DFT results

When a (11-20)-oriented LiGaS2 surface (space group P3m1) (3.8 Å slab) is calculated with DFT (LDA), the ionization potential (IP) is 6.64 eV. When Ti3Sb (space group Pm-3n) is calculated with DFT (PBE), the a-axis lattice constant is 5.221 angstrom. Experimentally, it has a = 5.222 Å (A15). We ran HSEsol on α-Li3N and found that its computed largest eigenvalue gap in the neighborhood of the Fermi level is 2.019 eV and its computed HOMO-LUMO energy gap ΔEHL is 2.019 eV. When Li3N (P6/mmm) is measured, the band gap is 2.2 eV (300 K). When Ta replacing Nb in NbMoS4 (space group Cm) (Ta doping level: 16.7%) is calculated with r2SCAN+D3(BJ), the a-axis lattice constant is 12.18 angstrom, the unit-cell edge length b is 3.262 angstrom, the c-axis length is 5.653 angstrom, the average bond length at the dopant site (6 nearest neighbors) is 2.443 angstrom and the volume change per atom is 0.070 %. When a neutral O vacancy (site 1 of 6) in gamma-WO3 (32 atoms per supercell) is calculated with DFT (PBEsol) (remark: doubtful: the result may have an error that comes from the set-up or the analysis), the average outward breathing displacement of the defect's nearest neighbours is 0.306 angstrom. We ran DFT (PBE) on the (100) surface of TiGeSi (space group C2/c) (10.6 Å film) (remark: doubtful: it includes the strain energy of another functional's geometry) and found that its surface energy γ is 1.57 J m-2. When a neutral Cu interstitial in wurtzite CdO (space group P63mc) (36-atom cell) is calculated with DFT (r2SCAN), the maximum displacement of a host atom from its unrelaxed position is 1.088 angstrom. When a neutral Rh vacancy in HfRh3 (space group Pm-3m) (32-atom cell, Hf-rich) is calculated with DFT (PBEsol), the ΔEf is 1.72 eV. We ran PBE+D3 on AlIn2GaP3As (space group P1) (remark: doubtful: it includes the strain energy of another functional's geometry) and found that its enthalpy of formation is -0.35 eV atom⁻¹. We ran DFT (LDA) on Cu2In2SSe3 (space group C2) (remark: doubtful: it includes the strain energy of another functional's geometry) and found that its enthalpy of formation is -0.43 eV atom⁻¹. When O replacing N in antiperovskite Fe3PdN (O doping level: 25%) is calculated with DFT (PBEsol), the density of states N(E) averaged over approximately EF ± 0.4 eV is 0.906 states/eV per atom, the spin polarisation near the Fermi level is -61.28 %, the cell spin magnetic moment is 32.1 Bohr magnetons and the maximum local spin moment is 2.584 Bohr magnetons. We ran r2SCAN+D3(BJ) on Nb (space group I4/mmm) (at a (001) biaxial strain of +1.5%) (remark: doubtful) and found that its density of states N(E) averaged over approximately EF ± 0.4 eV is 1.292 states/eV per atom. We ran HSE06@PBE on a (100)-oriented LaSiGeTaO8 surface (space group I-4m2) (10.4 Å slab) and found that its computed Eg^dir is 4.501 eV. When Na3K2F5 (space group R-3m) is calculated with DFT (PBEsol), the computed largest eigenvalue gap in the neighborhood of the Fermi level is 6.079 eV and the computed HOMO-LUMO energy gap ΔEHL is 6.079 eV. When the (10-10) surface of wurtzite ZnO (space group P63mc) (5.7 Å film) is calculated with HSE06@PBE, the E_vac − E_CBM is 4.32 eV. In experiments on it, the electron affinity is 4.6 eV ((10-10) face). We ran DFT (PBE) on ordered Ta0.5Nb0.5P (space group Pmm2) and found that its a-axis lattice constant is 3.325 angstrom, its unit-cell edge length b is 3.337 angstrom, its c-axis length is 5.764 angstrom, its density ρ is 8.719 g/cm3, its average nearest-neighbor distance is 2.543 angstrom and its average distance from P to its 6 nearest neighbors is 2.544 angstrom.